First-principles data

* CuAlO₂ (Pna2₁): DFT-HSE06 computed Eg^dir 1.944 eV
* Sr₂AgSi (Amm2): DFT-PBEsol (remark: without LO-TO splitting) highest phonon wavenumber at q = 0 (without LO–TO splitting) 267 cm⁻¹
* AgHfZn4 (P6/mmm): PET-OMAD-S (machine-learned potential) elastic tensor component C44 26.93 GPa, Poisson's ratio (Voigt–Reuss–Hill average) 0.315, vL (polycrystal) 4.076 km/s, aggregate shear-wave velocity VS 2.118 km/s, θD from the mean sound velocity 283.0 K
* Zr₆AgP₂ (P6̄2m): PET-OMat-S (machine-learned potential) cell volume per atom 19.7 A^3/atom
* Hg₇S₅SeTe (R3m): DFT-PBEsol cell volume per atom 21.6 A^3/atom
* CaZnGa₂Al (I4̄m2): DFT-HSE06 computed Eg 0.00 eV
* BaAl2O4 (Ama2): DFT-PBEsol cell volume per atom 14.7 A^3/atom; vs expt.: BaAl2O4 (P6322): volume = 14.82 Å³/atom (diffraction)
* RbLuS2 (P63/mmc): DFT-r2SCAN static εr 10.9
* Hf3NbC2Si2 (P3m1): PET-OMat-S (machine-learned potential) (remark: without LO-TO splitting) highest phonon wavenumber at q = 0 (without LO–TO splitting) 601 cm⁻¹
* CsBaCO₃F (P6̄m2): SevenNet-0 (machine-learned potential) elastic tensor component C44 11.53 GPa, Poisson's ratio (Voigt–Reuss–Hill average) 0.302, vL (polycrystal) 3.680 km/s, aggregate shear-wave velocity VS 1.959 km/s, θD from the mean sound velocity 237.8 K
* HfTaSi₂O₇ (C2): DFT-PBEsol cell volume per atom 11.7 A^3/atom
* In3Ga2P2As3 (R3m): DFT-r2SCAN lowest zone-centre optic mode frequency (negative when imaginary) 37.01 cm⁻¹
* SrLa₂HfO₆ (R3̄): WC cell volume per atom 15.7 A^3/atom
* MgB₂C₂ (Pnnm), external pressure of 10 GPa: WC cell volume per atom 8.5 A^3/atom
* YSeF (P6₃mc), cell parameters taken from BiSeF: DFT-r2SCAN static εr 15.5
* Li₂RhSb (F4̄3m): DFT-r2SCAN computed Eg 0.00 eV
* ordered Ba₀.₅Sr₀.₅ZnO₂ (Pmn2₁): DFT (LDA) CBM effective mass 0.32 m₀
* Rb₂PdS₂ (Immm), under uniaxial strain of +1% in the [100] direction: DFT-r2SCAN lowest zone-centre optic mode frequency (negative when imaginary) 57.92 cm⁻¹, direction-averaged optical dielectric constant 5.135, static refractive index n(0) averaged over directions 2.266
* FrInO₂ (I4̄2d), under uniaxial strain of -2% in the [100] direction: DFT-r2SCAN computed Eg 2.28 eV
* hexagonal MoP, (112̄0) plane strained biaxially by -3%: DFT-r2SCAN lowest zone-centre optic mode frequency (negative when imaginary) 423.5 cm⁻¹
* BiSAt (P21/m), +1.5% uniaxial strain along [100]: r²SCAN+D3(BJ) length of lattice vector a 7.194 Å, b-axis lattice constant 4.198 Å, cell length c 7.341 Å, density 6.800 g/cm³, ⟨dNN⟩ 2.878 Å, smallest first-neighbour distance of astatine 3.307 Å
* ordered CdSe₀.₅S₀.₂₅Te₀.₂₅ (Pm): TM cell volume per atom 29.0 A^3/atom
* Cu₃Sc₂AlO₆ (C2/m): PET-MAD-S 1.6 (machine-learned potential) directionally averaged lattice thermal conductivity κL at room temperature 19.26 W/mK, average κL at room temperature (isotopically pure) 19.49 W/mK
* HfSi₄C₅ (P3m1): DFT-HSE06 computed Eg^dir 2.112 eV, orientationally averaged effective hole mass (harmonic average) 0.650 m₀
* TaCuZn₂ (P4mm): DFT-PBEsol elastic tensor component C13 120.5 GPa, elastic tensor component C33 168.9 GPa, elastic tensor component C44 106.2 GPa, isotropically averaged Drude plasma energy 6.112 eV, Drude plasma frequency for light polarized in the basal plane 6.653 eV, bare c-axis plasma frequency ωp,c 4.854 eV
* ordered Mg₀.₅Cd₀.₅S (R3m), (0001) in-plane biaxial strain of +1.5%, no out-of-plane cell relaxation: DFT-r2SCAN E(ε) − E(0) 4.159 meV atom⁻¹, half-trace of the in-plane stress tensor (compression negative) 1.986 GPa
* TiIn (P4/mmm): DFT-r2SCAN density 7.118 g/cm³, ⟨dNN⟩ 2.989 Å, length of lattice vector a 2.989 Å, cell length c 4.247 Å, average distance from the In site to its 12 nearest neighbors 2.994 Å
* K₂CdGeCl₆ (R3): r²SCAN+SOC formation energy -1.57 eV/atom
* Zn₇S₃Te₄ (Imm2), under +3% shear between [001] and [100]: DFT-HSE06 (remark: without LO-TO splitting) highest phonon wavenumber at q = 0 (without LO–TO splitting) 320 cm⁻¹
* Sc₂Se (P6₃mc): MACE-MPA-0 (machine-learned potential) cell volume per atom 22.8 A^3/atom
* Zn4Pt2GaSi (P-6m2): PET-OMAD-S (machine-learned potential) Hill-averaged shear modulus GH 42.24 GPa, Young's modulus (Voigt–Reuss–Hill average) 114.5 GPa, elastic tensor component C11 219.3 GPa, elastic tensor component C12 138.1 GPa, elastic tensor component C13 64.94 GPa, elastic tensor component C33 221.4 GPa
* ordered CsSr₀.₅Ca₀.₅H₃ (Fm3̄m): DFT-r2SCAN CBM effective mass 0.46 m₀